Computed values

DFT (r2SCAN) predicts that N_C (site 1 of 2) in 4H-SiC (-1.5% equibiaxial strain parallel to (0001), N doping level 25%) has a calculated widest band gap in the vicinity of the Fermi level of 1.837 eV and a calculated HOMO-LUMO gap of 0.000 eV. Measurements on undoped SiC (4H, P63mc) find a band gap of 3.3 eV. hybrid DFT (HSE06) predicts that C_N in alpha-Li₃N ((0001)-oriented, in-plane biaxial strain of +1%, 1 of 8 sites doped) has a calculated widest band gap in the vicinity of the Fermi level of 0.699 eV, a calculated HOMO-LUMO gap of 0.000 eV, a net spin magnetic moment per cell of 1 Bohr magnetons and a largest local magnetic moment (spin contribution) of 0.489 Bohr magnetons. Experiment gives undoped Li3N (P6/mmm) a band gap of 2.2 eV (300 K). LAK predicts that Al3Pb (Pm-3m) (remark: doubtful: the cell and its end members may not have kept one structure) has a mixing energy relative to Pb and Al in the Fm3̄m structure of 501.9 meV/atom. DFT-PBEsol predicts that Bi substituting for Si in B20 CoSi (P213) (1 in 16) (remark: doubtful: it includes the strain energy of another functional's geometry) has a substitution energy of 5.05 eV. DFT-PBEsol gives Nb₆AsP₅ (010) (Imm2) (t_film = 10.1 Å) a surface energy γ of 3.07 J/m2. PET-OMat-S (machine-learned potential) predicts that MnHgTe₂ (R3m) (remark: not the ground state) has a bulk modulus K of 35 GPa. DFT (LDA) predicts that NaYO₂ (112̄0) (R3̄m) (t_film = 6.8 Å) (remark: doubtful: it includes the strain energy of another functional's geometry) has a surface energy γ of 1.52 J/m2. DFT (LDA) predicts that VSn₃O₈ (Immm) has a calculated energy band gap of 0.18 eV. DFT-PBEsol gives ordered PbS₀.₅Se₀.₅ (010) (C2/m) (t_film = 8.4 Å) an electron affinity of 3.41 eV. hybrid DFT (HSE06) predicts that CdZnSSe (112̄0) (P3m1) (t_film = 8.2 Å) has a calculated energy band gap of 2.78 eV. In experiments on Cd0.5Zn0.5S0.5Se0.5 (wurtzite, P63mc), the band gap is 2.43 eV (film, 300 K, optical transmission). MACE-MPA-0 (machine-learned potential) gives VNiSi (F4̄3m) a formation energy from the elements of -0.33 eV atom⁻¹. DFT-PBEsol gives rhombohedral GeTe (112̄0) (t_film = 8.3 Å) a mean nearest-neighbour distance of 2.771 Å, a separation of the film's two opposite outermost atomic planes of 6.456 Å and a minimum interatomic distance of 2.769 Å. DFT-PBE gives InTiF4 (P-43m) a largest local magnetic moment (spin contribution) of 0.890 Bohr magnetons. DFT-PBEsol predicts that ordered Hf₀.₅Zr₀.₅O₂ (P2₁/m) has a minimum interatomic distance of 2.068 Å. r²SCAN+D3(BJ)-ATM gives Te substituting for Se (site 2 of 3) in Ge5S7Se3 (P3m1) (1 in 12) a density of states N(E) averaged over approximately EF ± 0.4 eV of 0.126 states/eV per atom. LDA (VWN) gives Cd_Mn in MnS (R3̄m) (1 in every 14 substituted) a net spin magnetic moment per cell of 5 Bohr magnetons and a largest local magnetic moment (spin contribution) of 4.123 Bohr magnetons.